DFT results

rutile-type IrO2, neutral Ir vacancy, supercell size: 24 atoms
functional: DFT (PBEsol)
density of states within about 0.4 eV of the Fermi energy: 0.540 states/eV per atom

tetragonal perovskite SrHfO3, (100) face, 8.7 Å slab
functional: DFT (PBE)
CBM depth below vacuum: 2.34 eV

GaAl2As3 (P3m1), Si incorporated on the Ga sublattice (site 2 of 2), 1 out of 8
functional: DFT-LDA
remark: doubtful: it includes the strain energy of another functional's geometry
substitution energy E_sub: 1.21 eV

NbSiC2 (R3m), (11-20) face, 4.8 Å slab
functional: PET-MAD-S 1.6 (machine-learned potential)
γ_surf: 2.09 J/m^2

Heusler MnRh2Sn, (110) face, 6.6 Å slab
functional: DFT-LDA
net magnetic moment μ: 1.08 μ_B/atom

B2 NiAl (Pm-3m), (110) face, 8.1 Å slab
functional: RPBE
E_vac − E_F: 4.63 eV
measured: work function = 4.8 eV (single crystal, (110) face)

InAlO3 (R3c)
functional: DFT (PBE)
remark: without LO-TO splitting
highest phonon wavenumber at q = 0 (without LO–TO splitting): 656 cm⁻¹

Pd5TlAs (P4/mmm)
functional: r2SCAN meta-GGA
density of states within about 0.4 eV of the Fermi energy: 0.213 states/eV per atom

LiBeAs (P4/nmm), Ge incorporated on the As sublattice, 1 out of 8
functional: DFT (PBE)
remark: doubtful
substitution energy E_sub: 1.22 eV

fluorite-type AuGa2
functional: PET-OMAD-S (machine-learned potential)
formation energy: -0.24 eV per atom

ordered Mg0.5Zn0.5S0.5Se0.5 (P3m1), (11-20) face, 4.1 Å slab
functional: SCAN
calculated min. direct gap: 3.547 eV

Mg2Pb (Fm-3m), Al substituting for Pb, 12.5% Al
functional: DFT (PBE)
density of states within about 0.4 eV of the Fermi energy: 0.197 states/eV per atom

Ti2C (Fd-3m), (001) surface, 6.5 Å film
functional: r2SCAN meta-GGA
density of states within about 0.2 eV of the Fermi energy: 0.742 states/eV per atom

ordered Hf0.25Zr0.75O2 (I-42m)
functional: DFT (PBEsol)
remark: doubtful: it includes the strain energy of another functional's geometry
E_mix (ref. ZrO2 and HfO2, both P42/nmc): 0.184 meV/atom

HfPtSe3Te (Pm)
functional: DFT (PBEsol)
density of states within about 0.4 eV of the Fermi energy: 0.203 states/eV per atom

ordered Zn0.5Hg0.5S0.5Te0.5 (P3m1), (11-20) face, 4.3 Å slab
functional: HSE06+D3(BJ)
VBM depth below vacuum: 6.31 eV

AlTaO4 (C2/m), (110) face, 7.2 Å slab
functional: DFT (PBE)
calculated min. direct gap: 4.026 eV

In2AlAs2Sb (P3m1)
functional: MACE-MPA-0 (machine-learned potential)
Voigt–Reuss–Hill shear modulus: 21.51 GPa
Hill Young's modulus E_H: 56.44 GPa
C11: 85.22 GPa
C12: 35.38 GPa
C13: 29.69 GPa
C33: 89.73 GPa

zinc-blende Si0.5Ge0.5 (F-43m), (110) face, 5.9 Å layer with hydrogen surface passivation
functional: HSE06 hybrid DFT
calculated band-gap energy: 2.30 eV
measured: Si0.5Ge0.5 (alloy, amorphous): optical gap = 1.45 eV (film, hydrogenated a-Si,Ge:H, about 50 at.% Ge, glow discharge, Tauc plot)

HfPtS2Se2 (Pm), neutral Pt-on-Hf antisite, supercell size: 24 atoms
functional: mBJ
calculated largest gap near E_F: 1.096 eV
calculated E_LUMO − E_HOMO: 1.096 eV

HfZr3TiN5 (R3m)
functional: r2SCAN meta-GGA
formation energy: -1.91 eV per atom

CoPdAs (Pnma)
functional: DFT (PBE)
remark: doubtful
formation energy: -0.27 eV per atom

Rb3AuGe4 (Pmmn)
functional: PW91
remark: doubtful: it includes the strain energy of another functional's geometry
formation energy: -0.27 eV per atom

PbCdSeTe (R3m)
functional: DFT (PBEsol)
formation energy: -0.39 eV per atom

CuPt-ordered In0.5Ga0.5P (R3m), neutral In-on-P antisite (next to 1 Ga and 3 In), 28-atom cell, chemical potentials of the pure elements
functional: DFT (PBE)
remark: doubtful: it includes the strain energy of another functional's geometry
ΔE_f: 3.33 eV

VW (Cmmm), (010) face, 4.4 Å slab
functional: DFT-LDA
E_vac − E_F: 4.90 eV

Sn3CGe2 (P3m1), (11-20) face, 8.3 Å slab
functional: PBE+rVV10L
remark: doubtful: it includes the strain energy of another functional's geometry
γ_surf: 0.61 J/m^2

ordered Al1.5In0.5NAs (P3m1)
functional: MACE-MPA-0 (machine-learned potential)
V/N: 17.6 A^3/atom

ZrV2O6H2, neutral vanadium vacancy in a sheet, supercell size: 33 atoms
functional: HSE06 hybrid DFT
remark: doubtful
CBM depth below vacuum: 4.67 eV

Mo3InTe3 (P6_3/m), (0001) face, 9.2 Å slab
functional: DFT (PBE)
calculated band-gap energy: 0.17 eV
measured: bulk Mo3InTe3 (P63/m): band gap = 0 eV (a metal, no gap)

Tl2CdGeTe4 (I-42m)
functional: r2SCAN meta-GGA
length of lattice vector a: 8.575 Å
c lattice constant: 7.163 Å
density: 6.962 g/cm^3
mean distance to the closest neighbouring atom: 2.887 Å
min. internuclear distance: 2.622 Å
measured: a = 8.383 Å

alpha-cristobalite SiO2, neutral O vacancy, supercell size: 24 atoms
functional: DFT (PBEsol)
remark: doubtful
maximum host-atom displacement: 0.892 Å